We ran r2SCAN on RhCuF6 (space group R-3, rhombohedral) and found that its magnetization M is 0.25 μB/atom. When MgTeO3 (space group R-3, rhombohedral) is calculated with vdW-DF3-opt2, the ρ_calc is 4.55 g/cc and the energy above the lowest-energy combination of other phases is 31 meV atom⁻¹. In the lab, SiO2 (P42/mnm) shows an optical gap of 8.75 eV (single crystal, 290 K, optical absorption threshold). We ran r2SCAN on coesite (SiO2) and found that its calculated minimum direct band gap is 6.72 eV. When Li3Au (space group Fm-3m) is calculated with PBE, the ρ_calc is 5.79 g/cc, the energy above the lowest-energy combination of other phases is -20 meV atom⁻¹, the crystal binding energy relative to isolated atoms is 2.38 eV per atom and the electronic DOS g(EF) is 0.34 per eV per atom.